First-principles data

B3LYP gives 3R-copper gallium oxide a calculated lowest direct band-gap energy E<sub>dir</sub> of 4.098 eV. Experimentally, CuGaO2 (Pna21) has an optical gap of 1.47 eV (at an unstated temperature, by diffuse reflectance, on a powder).
HSE06 predicts that Al<sub>4</sub>InN<sub>2</sub>P<sub>3</sub> (space group No. 119) (remark: doubtful) has a calculated lowest direct band-gap energy E<sub>dir</sub> of 0.437 eV.
SCAN gives GaBP<sub>2</sub> (space group No. 115) (constrained to the GaBAs<sub>2</sub> lattice) a calculated lowest direct band-gap energy E<sub>dir</sub> of 1.340 eV.
LDA gives C<sub>10</sub>H<sub>10</sub>F<sub>6</sub>BrN<sub>2</sub>P (space group No. 12) a calculated lowest direct band-gap energy E<sub>dir</sub> of 4.051 eV.